DFT results

Cl6Cs2RhTl (Fm-3m, no. 225), chlorine-site bromine, sublattice concentration 1/24; HSE06 hybrid DFT; calculated widest gap near the Fermi level 3.194 eV; calculated gap between filled and empty levels 3.194 eV
S3TeW2 (C2/m, no. 12), two-dimensional (2D) nanosheet, layer count 2; r²SCAN+D3(BJ); mean electron mass 0.44 m_e
α-PbO2 (Pbcn), (010) surface, 8.9 Å film; HSE12s; ionization energy 8.8 eV
HfN5Ti5 (P-1, no. 2), nitrogen-site oxygen (site 1 of 3), sublattice concentration 1/15; SevenNet-0 (machine-learned potential); substitution energy -1.6 eV
CuLi2PS4 (Aem2, no. 39); PET-OMat-S+D3(BJ) (machine-learned potential); volume 18 Å³/atom
PS2Ti2 (R-3m, no. 166), two-dimensional (2D) nanosheet, 1 monolayer; optB88-vdW; density of states within about 0.2 eV of the Fermi level 0.491 states/eV per atom
ReB2-type ruthenium diboride, (11-20) surface plane, 8.7 Å slab; v2-sregTM; calculated band gap 0.0 eV; vs lab value: bulk RuB2 (Pmmn): band gap = 0 eV (a metal, no gap)
Nb8V (I4/mmm, no. 139), neutral vacant niobium site (8-fold site), simulation box of 27 atoms; OFR2; density of states within about 0.4 eV of the Fermi level 1.367 states/eV per atom
AlCu2FeO4 (P-3m1, no. 164); PET-OMat-S (machine-learned potential); shear modulus (Hill average) 71.54 GPa; Young's modulus (Hill average) 184.2 GPa; elastic constant C11 261.5 GPa; elastic constant C12 43.05 GPa; elastic constant C13 67.13 GPa; elastic constant C33 481.8 GPa
Mg6Bi2N (Fm-3m); PET-MAD-S 1.6 (machine-learned potential); volume 20 Å³/atom
As4Cd2InV (I-4, no. 82), vanadium-site titanium, sublattice concentration 1/4; r2SCAN meta-GGA; density of states within about 0.4 eV of the Fermi level 0.333 states/eV per atom
Au3Si2Sr (C2/m, no. 12), (100) surface plane, 21.9 Å slab; rev-vdW-DF2 (remark: doubtful: it includes the strain energy of another functional's geometry); surface energy 1.0 J/m2
CaN6 (Fddd); GW (G0W0@r²SCAN); calculated widest gap near the Fermi level 6.576 eV; calculated gap between filled and empty levels 6.576 eV
CuIn2S2Se2 (C2, no. 5); r2SCAN meta-GGA; lattice constant a 7.760 Å; lattice constant b 11.43 Å; lattice constant c 5.505 Å
digallium trisulfide (Cmc21, no. 36), two-dimensional (2D) nanosheet, layer count 2; DFT-LDA; calculated band gap 1.7 eV; vs lab value: bulk Ga2S3 (α): band gap = 3.42 eV (77 K, transmission and reflectivity)
Al2BaPt (R3m, no. 160), (11-20) surface plane, 10.9 Å slab; rev-vdW-DF2 (remark: doubtful); density of states within about 0.2 eV of the Fermi level 0.584 states/eV per atom
Al8As5PSb2 (Cm, no. 8), neutral arsenic-on-aluminum antisite defect (site 8 of 8), 48-atom simulation cell, with respect to the elemental phases; DFT-LDA (remark: doubtful: it includes the strain energy of another functional's geometry); defect formation energy 1.6 eV
Cd2MgSTe2 (P3m1, no. 156), (11-20) surface plane, 8.8 Å slab; DFT-LDA (remark: doubtful: it includes the strain energy of another functional's geometry); surface energy 0.4 J/m2
PPd2 (Fm-3m, no. 225), (111) surface plane, 13.0 Å slab; r²SCAN+D3(BJ)-ATM; surface energy 1.0 J/m2
yttrium vanadate (I41/amd, no. 141), yttrium-site scandium, sublattice concentration 1/6; HISS; calculated widest gap near the Fermi level 5.240 eV; calculated gap between filled and empty levels 5.240 eV; vs lab value: undoped YVO4 (I41/amd): optical gap = 3.7 eV (powder, 295 K, inflection point of the photoluminescence excitation edge)
Cd2S2Se3Zn3 (R3m, no. 160), (11-20) surface plane, 6.0 Å slab; HSE06 hybrid DFT; calculated smallest direct gap 2.768 eV
Ag2Sn (P-62m, no. 189), silver-site lead (13-fold site), sublattice concentration 1/18; HSE06 hybrid DFT; substitution energy 0.6 eV
Ta4Nb4AsP7 (Cm), Hf substituting for Ta (site 2 of 4), 1 in 8; r²SCAN-L; density of states within about 0.4 eV of the Fermi level 0.331 states/eV per atom
TiFe2Ir (F-43m), neutral Ti vacancy, 32-atom cell, from the pure elements; PET-OMat-S (machine-learned potential); defect formation energy 3.5 eV
Au2Pd3Sr (P6/mmm, no. 191), neutral palladium self-interstitial, simulation box of 36 atoms; GGA-PBEsol; density of states within about 0.4 eV of the Fermi level 0.604 states/eV per atom
Se2Te, selenium-site phosphorus in a sheet, sublattice concentration 1/24; DFT-LDA (remark: doubtful); net spin moment of the cell 0.000 μB; largest spin moment on one atom 0.000 μB
Co8Ti (I4/mmm, no. 139); GGA-PBEsol; volume 11 Å³/atom
Ca5Mg4Al (P4/mmm), (101) surface, 7.6 Å film; HSE06 hybrid DFT (remark: doubtful); density of states within about 0.2 eV of the Fermi level 0.712 states/eV per atom
silver aluminum ditelluride (I-42d, no. 122), silver-site sodium, sublattice concentration 1/8; GGA-PBEsol; substitution energy -1.0 eV
TiW2 (Fd-3m); r2SCAN meta-GGA; lattice constant a 7.448 Å
MgGeP2O8 (C2/m), neutral Ge vacancy, 48-atom cell; r2SCAN meta-GGA; net spin moment of the cell 4 μB; largest spin moment on one atom 0.607 μB
ZrTiCoPd (P4mm); HISS; density of states within about 0.2 eV of the Fermi level 0.572 states/eV per atom; mean Fermi velocity 3.350 10⁵ m/s